First-principles data

formula	symmetry	system	method	remark	highest-frequency Γ mode without LO–TO splitting [1/cm]	lab value
gallium phosphide	No. 166	+1.2% biaxial strain in the (0001) plane	GGA-PBEsol	without LO-TO splitting	454	unstrained GaP (zincblende, F-43m): highest zone-centre phonon = 365 cm⁻¹ (quoted experimental phonon frequency)
Al4As3Sb	No. 25	-0.8% biaxial strain in the (100) plane	PET-MAD-S 1.6 (machine-learned potential)	without LO-TO splitting	377	-
CuPt-ordered AsIn2Sb	No. 160	-	PET-MAD-S 1.6 (machine-learned potential)	without LO-TO splitting	204	-
AsBeLi	No. 129	-2% uniaxial strain along [100]	PET-OMat-S (machine-learned potential)	without LO-TO splitting	556	-
pyrite-type magnesium ditelluride	-	+1.5% biaxial strain in the (111) plane	LDA	without LO-TO splitting	233	-
NiW	No. 123	-2.4% biaxial strain in the (001) plane	GGA-PBEsol	without LO-TO splitting	249	-
Cd4SSeTe2	Pm	+1.5% biaxial strain in the (001) plane	PET-OMat-S (machine-learned potential)	without LO-TO splitting	234	-
CuInPI	I212121	-	PET-OMat-S (machine-learned potential)	without LO-TO splitting	348	-
Al2GaInN4	No. 115	-	GGA-PBE	without LO-TO splitting	740	-
GaInN4Sc2	No. 47	-	GGA-PBEsol	without LO-TO splitting	618	-
MoSeTe	-	two-dimensional structure	GGA-PBEsol	without LO-TO splitting	327	-
InN6Sc2Y3	No. 8	-	SevenNet-0 (machine-learned potential)	without LO-TO splitting	570	-
MoW3S8	R3m	-2.25% biaxial strain in the (0001) plane, other dimensions held	PBE+D3(BJ)	without LO-TO splitting	454	-
BrGeI2Rb	No. 8	-	MACE-MPA-0 (machine-learned potential)	without LO-TO splitting	180	-
Cl3K2Na	No. 164	-2.4% biaxial strain in the (0001) plane	GGA-PBE	without LO-TO splitting	206	-
MgCdSTe	P3m1	-	r²SCAN	without LO-TO splitting	348	-
NbTaC2	P4/mmm	on the lattice of VTaC2	r²SCAN	without LO-TO splitting	694	-
BeCdClN	No. 156	at 10 GPa	PET-OMAD-S (machine-learned potential)	without LO-TO splitting	1188	-
MnCoFe6	R-3m	-	MACE-MPA-0 (machine-learned potential)	without LO-TO splitting	247	-
Al4AsP3	No. 38	-3.6% biaxial strain in the (001) plane, other dimensions held	GFN1-xTB (tight binding)	without LO-TO splitting	438	-
half-Heusler titanium cobalt antimonide	-	+2.4% uniaxial strain along [110], other dimensions held	r²SCAN	without LO-TO splitting	253	unstrained TiCoSb (half-Heusler, F-43m): highest zone-centre phonon = 264 cm⁻¹ (300 K, Raman spectroscopy)
Cs2FCl	P4/mbm	-	GGA-PBEsol	without LO-TO splitting	214	-
B2 ruthenium aluminide	-	+2.4% biaxial strain in the (001) plane	MACE-MPA-0 (machine-learned potential)	without LO-TO splitting	265	-
rock-salt niobium nitride	-	-	GGA-PBEsol	without LO-TO splitting	404	-
magnesium bromide	-	two-dimensional structure	PET-OMat-S+D3(BJ) (machine-learned potential)	without LO-TO splitting	332	-
MnFe2	P-3m1	-4.5% biaxial strain in the (0001) plane, other dimensions held	GGA-PBE	without LO-TO splitting	309	-
Pt7Rh3	P3m1	-	PET-OMat-S (machine-learned potential)	without LO-TO splitting	212	-
CuPt-ordered As2GaIn	-	-	MACE-MPA-0 (machine-learned potential)	without LO-TO splitting	238	-
Sn2SSe	P4/mmm	+1.6% uniaxial strain along [100], other dimensions held	SevenNet-0 (machine-learned potential)	without LO-TO splitting	71	-
iron vanadate	No. 65	-	MACE-MPA-0 (machine-learned potential)	without LO-TO splitting	683	-
PdPt3O3Te	Pm	-	MACE-MPA-0 (machine-learned potential)	doubtful: it relaxed to a cell whose proportions differ from the given one's by over 8%; without LO-TO splitting	483	-
Hg5S3SeTe	No. 44	-	Stillinger-Weber (force field)	without LO-TO splitting	343	-